{"formula": "InGa5Te4S2", "sg": "Cm", "case": "sheet, 2 layers", "xc": "HISS", "calculated smallest direct gap [eV]": 2.278, "harmonic mean of the directional hole effective masses [m0]": 1.706}
{"formula": "TiPdIn", "sg": "P63/mmc", "case": "neutral Pd-on-Ti antisite, 36-atom cell, from the pure elements", "xc": "HSE06", "remark": "doubtful: it includes the strain energy of another functional's geometry", "formation energy [eV]": -0.61}
{"formula": "ordered Cd₀.₃₇₅Zn₀.₆₂₅S₀.₂₅Te₀.₇₅", "sg": "Cm", "case": "Ga on the Cd site (Ga_Cd) (next to 1 S and 3 Te), 1 out of 6", "xc": "HSE06", "calculated largest gap near E_F [eV]": 1.221, "calculated energy separation between the highest filled and lowest empty states [eV]": 0.000}
{"formula": "ceria (CeO2)", "sg": "Fm-3m", "case": "(111) surface, 9.3 Å film", "experiment": "bulk CeO2 (cubic fluorite, Fm-3m): smallest direct gap = 3.27 eV (powder, UV-vis absorption)", "xc": "HISS", "calculated smallest direct gap [eV]": 4.346}